Computed values

[DFT (LDA)] C4Nb2TaW [Pmm2, orthorhombic] (remark: doubtful: it includes the strain energy of another functional's geometry): formation enthalpy = -0.2 eV/atom
[DFT-PBE] N2NbV [Pmma, orthorhombic], (010) biaxial strain, ε = +1%: density of electronic states g(E) within roughly 0.2 eV on either side of the Fermi level = 0.318 states/eV per atom, energy difference ΔE with respect to the unstrained lattice = 3.915 meV/atom, avg. in-plane stress (+ = tension) = 6.599 GPa
[DFT-PBEsol] CrN6Nb3Ti2 [P3m1, trigonal], +2% [11-20] uniaxial strain: average lateral strain = -0.571 %
[DFT-r2SCAN] ordered Zr0.5Ti0.5O2 [P2/c, monoclinic], (010) biaxial strain, ε = -1%: energy difference ΔE with respect to the unstrained lattice = 1.591 meV/atom, avg. in-plane stress (+ = tension) = -1.986 GPa
[DFT-PBE] cubic potassium aluminate: atomic volume = 16 A^3/atom; vs measured: KAlO2 (Pbca): volume = 14.35 Å³/atom (diffraction)
[PW91] CdI2Mg3N2 [Cmm2, orthorhombic] (remark: doubtful): orientationally averaged effective hole mass (harmonic average) = 0.718 mₑ
[MACE-MPA-0 (machine-learned potential)] SnGe [P63mc], -2.4% uniaxial strain along [0001]: atomic volume = 28 A^3/atom
[MACE-MPA-0 (machine-learned potential)] ordered KCl0.5Br0.5 [R-3m, rhombohedral], (0001) biaxial strain, ε = +0.8%: atomic volume = 35 A^3/atom